Zn<sub>5</sub>Se<sub>4</sub>Te (I-4m2, no. 119) was studied in revPBE+D3(BJ), where its formation energy per atom equals -0.58 eV atom⁻¹. Within DFT-LDA, an isolated sheet of MoS<sub>2</sub> is found to have an average nearest-neighbor distance of 2.381 angstrom, a distance between the outermost atomic planes of 3.111 angstrom, a unit-cell parameter a of 3.123 angstrom and an average distance from the Mo site to its 6 nearest neighbors of 2.381 angstrom. VC (Fm-3m, no. 225) (keeping the TiC lattice) was studied in DFT (PBEsol) (remark: without LO-TO splitting), where its top zone-centre optical mode equals 432 1/cm. Within PET-OMat-S (machine-learned potential), NbTa<sub>2</sub>N<sub>3</sub> (P-6, no. 174) (-3.6% (0001) biaxial strain) is found to have a mean atomic volume of 11.1 Å³/atom. Within MACE-MPA-0 (machine-learned potential), Ni<sub>2</sub>Ru<sub>2</sub>SiGe (P3m1, no. 156) (pressure: 2.5 GPa) is found to have a mean atomic volume of 12.3 Å³/atom. Within r2SCAN meta-GGA, GaIn<sub>2</sub>P<sub>2</sub>Sb (P3m1, no. 156) is found to have a bulk elastic modulus of 63 GPa. MnFePtNi (Pmm2) (+1% biaxial strain in the (010) plane) was studied in DFT (PBE) (remark: doubtful), where its mean atomic volume equals 13.3 Å³/atom. BiFeSrBaO<sub>6</sub> (F-43m, no. 216) (+1% strain along the [110] axis, no transverse cell relaxation) was studied in DFT (PBEsol) (remark: not the ground state), where its largest atomic spin magnetic moment equals 2.287 μB, its E<sub>strain</sub> equals 0.345 meV atom⁻¹ and its applied uniaxial stress (σ > 0 for tension) equals 1.230 GPa. Within r2SCAN meta-GGA, hcp Pt (P6<sub>3</sub>/mmc, no. 194) is found to have a Fermi velocity averaged over the Fermi surface of 4.253 10⁵ m/s. Within DFT (PBEsol), ZnCdO<sub>2</sub> (P3m1, no. 156) is found to have a unit-cell parameter a of 3.384 angstrom, a length of lattice vector c of 11.25 angstrom, a volumetric mass density of 6.243 g/cm³, an average nearest-neighbor distance of 2.041 angstrom, a shortest O nearest-neighbour distance of 1.942 angstrom and a maximum distance from O to its first-shell neighbors of 2.202 angstrom. As measured, ZnMgO2 (alloy, P63mc) has a band gap of 4.5 eV (film). Within HSE06 hybrid DFT, ZnMgO<sub>2</sub> (P-6m2, no. 187) is found to have a calculated minimum direct energy gap of 3.784 eV. CdZnSeTe (R3m) (+2.4% biaxial strain in the (10-10) plane) was studied in r2SCAN meta-GGA, where its E<sub>strain</sub> equals 8.172 meV atom⁻¹ and its mean in-plane stress σ<sub>∥</sub> (positive = tensile) equals 1.875 GPa. Within SCAN, MoWO5 (I4mm) (remark: doubtful: it includes the strain energy of another functional's geometry) is found to have a formation energy per atom of -1.96 eV atom⁻¹. Within PBE+U, Li4Cr3Mn3O12 (F222) is found to have a calculated band gap on the k-point mesh, which may exceed the true gap (0 if below 0.1 eV) of 0.00 eV. Within DFT (PBEsol), an isolated sheet of ScInSTe<sub>2</sub> (in-plane strain: +1%, biaxial) is found to have an E<sub>strain</sub> of 1.560 meV atom⁻¹ and an average in-plane stress σ<sub>2D</sub> (+ tensile, − compressive) of 1.043 N/m. Cu2CoAl (P3m1) (on the lattice of Ir2CoAl) was studied in LDA (VWN) (remark: doubtful), where its largest atomic spin magnetic moment equals 1.144 μB. In the lab, unstrained GeO2 (P42/mnm) shows a = 4.396 Å (298 K, X-ray powder diffraction). In the lab, unstrained GeO2 (α, tetragonal, P42/mnm) shows a density of 6.239 g/cm³ (293 K). argutite (GeO<sub>2</sub>) (+2.25% (110) biaxial strain) was studied in DFT (PBE), where its unit-cell parameter a equals 4.526 angstrom, its length of lattice vector c equals 2.971 angstrom, its volumetric mass density equals 5.712 g/cm³, its average nearest-neighbor distance equals 1.927 angstrom, its shortest O nearest-neighbour distance equals 1.917 angstrom and its maximum distance from O to its first-shell neighbors equals 2.002 angstrom. CuO (P4/nmm, no. 129) was studied in rev-vdW-DF2 (remark: doubtful), where its relative energy vs. the I4/mmm polymorph equals 51.71 meV atom⁻¹. Hf<sub>3</sub>TaSi<sub>3</sub>Ge (Pm, no. 6) was studied in PET-MAD-S 1.6 (machine-learned potential) (remark: doubtful: the cells may differ in a second way, such as a distortion that only some of them made, so their differences needn't come from the stated change), where its formation energy per atom equals -0.71 eV atom⁻¹. Within HSE06@PBE, nitratine (NaNO<sub>3</sub>) (R-3c, no. 167) (+1.2% (0001) biaxial strain) is found to have a calculated VBM–CBM gap of 5.21 eV. TiMg<sub>2</sub>SiO<sub>6</sub> (R3, no. 146) (-2.4% axial strain in the [11-20] direction) was studied in DFT (PBEsol), where its mean atomic volume equals 9.2 Å³/atom. Within DFT (PBEsol), YIn3Ga2N6 (P3m1) (on the lattice of YSc3Ga2N6) is found to have an average nearest-neighbor distance of 2.215 angstrom and an average distance from the In site to its 6 nearest neighbors of 2.264 angstrom. Hf2Ti5N7 (Immm) (-1.2% biaxial strain in the (001) plane) was studied in GFN1-xTB (tight binding), where its mean atomic volume equals 9.4 Å³/atom. Within DFT-LDA, LiBPbO<sub>4</sub> (I-4, no. 82) is found to have a conduction-band effective mass of 0.59 m_e. Within optB86b-vdW, Li<sub>6</sub>PAs (P-6m2, no. 187) is found to have a hole effective mass m<sub>h</sub>* harmonically averaged over directions of 0.541 m_e. Fe2CoPt5 (P4/mmm) was studied in DFT (PBEsol), where its formation energy per atom equals -0.18 eV atom⁻¹. Within DFT (PBEsol), CdAuNd (P6<sub>3</sub>/mmc, no. 194) is found to have a near-Fermi-level density of states (DOS, window half-width ≈ 0.2 eV) of 2.502 states/eV per atom, a spin polarization ratio near the Fermi energy of 71.07 % and a largest atomic spin magnetic moment of 3.166 μB. Within SCAN, V<sub>3</sub>WO<sub>8</sub> (C2/m, no. 12) is found to have a near-Fermi-level density of states (DOS, window half-width ≈ 0.4 eV) of 0.347 states/eV per atom, a spin polarization ratio near the Fermi energy of 97.50 % and a largest atomic spin magnetic moment of 1.621 μB. Within PET-OMAD-S (machine-learned potential), Sn<sub>3</sub>SeTe<sub>2</sub> (P-3m1, no. 164) (-2.25% (0001) biaxial strain, out-of-plane dimension fixed) is found to have an E<sub>strain</sub> of 9.619 meV atom⁻¹ and a mean in-plane stress σ<sub>∥</sub> (positive = tensile) of -2.436 GPa. AlGa<sub>5</sub>N<sub>4</sub>As<sub>2</sub> (P3m1, no. 156) was studied in DFT-LDA (remark: doubtful: it includes the strain energy of another functional's geometry), where its formation energy per atom equals -0.34 eV atom⁻¹. GaIn<sub>2</sub>ScO<sub>6</sub> (R3, no. 146) (+1.5% (0001) biaxial strain, out-of-plane dimension fixed) was studied in DFT (PBEsol), where its average nearest-neighbor distance equals 2.067 angstrom, its shortest Sc nearest-neighbour distance equals 2.106 angstrom and its maximum distance from Sc to its first-shell neighbors equals 2.189 angstrom. In the lab, CsBr (Pm-3m) at ambient pressure shows a highest zone-centre phonon of 76.39 cm⁻¹ (measured phonon dispersion). CsCl-type CsBr (pressure: 6 GPa) was studied in r2SCAN+D3(BJ) (remark: without LO-TO splitting), where its top zone-centre optical mode equals 123 1/cm.